MACE-MPA-0 (machine-learned potential) predicts that IrPt2CuAl2 [P-4m2] has an atomic volume of 17.3 Å3/atom.
SevenNet-0 (machine-learned potential) gives NaBa2LaTi4O12 [P4/mmm] an atomic volume of 12.5 Å3/atom.
DFT-LDA gives MnFeCo6 [P4/mmm] (-0.8% uniaxial strain along [110]) an atomic volume of 9.7 Å3/atom.
GGA-PBEsol gives InGaAs2 [Pmm2] an atomic volume of 25.4 Å3/atom.
PET-MAD-S 1.6+D3(BJ) (machine-learned potential) predicts that In4Te2SeS [P3m1] (P3m1 order with 12% unlike pairs) has an atomic volume of 31.5 Å3/atom.
PET-MAD-S 1.6 (machine-learned potential) predicts that V2S5 [P2/m] (at 3 GPa) has an atomic volume of 20.3 Å3/atom.
PET-MAD-S 1.6 (machine-learned potential) predicts that CdZnO2 [P-4m2] has an atomic volume of 13.8 Å3/atom.
PBE+D3(BJ) gives CsAuF2 [R-3m] an atomic volume of 20.3 Å3/atom.
MACE-MPA-0 (machine-learned potential) gives Cs3TaO8 [I-42m] an atomic volume of 20.0 Å3/atom.
MACE-MPA-0 (machine-learned potential) predicts that hafnium germanate [Pmmn] (remark: doubtful: it relaxed to a cell whose proportions differ from the given one's by over 8%) has an atomic volume of 11.2 Å3/atom. Measurements on HfGeO4 (I41/a) find a volume of 10.34 Å³/atom (diffraction).
r²SCAN gives rutile germanium dioxide an atomic volume of 9.4 Å3/atom. Measurements on GeO2 (P42/mnm) find a volume of 9.21 Å³/atom (diffraction).
GGA-PBE predicts that TaSiC2 [P3m1] (+3% biaxial strain in the (0001) plane) has an atomic volume of 13.0 Å3/atom.